Crystal  Symmetry  Case  Theory  WF [eV]  expt.
Li3Mg2(100) surface  C2/m  7.2 Å thick film  PBE  3.39  -
C  Fmmm  two-dimensional structure, 2L  PBE  4.29  C (graphene, P63/mmc): work function 4.6 eV (monolayer)
ZrTiN2  P4/mmm  (110) surface, 6.6 Å film  PBE  2.39  -
WGeSi  I4mm  (110) surface, 6.9 Å film  PBE  4.22  -
Nb2CP MAX phase(11-20) surface  -  4.9 Å thick film  r²SCAN  4.26  -
MoVS4  Pmma  two-dimensional structure, 3L  optB88-vdW  6.23  -
Na2CuInP2  P-4m2  (001) surface, 14.2 Å film  LDA  2.52  -
CrSb  -  (10-10) thin film, film thickness ~10 Å  PBE  4.81  -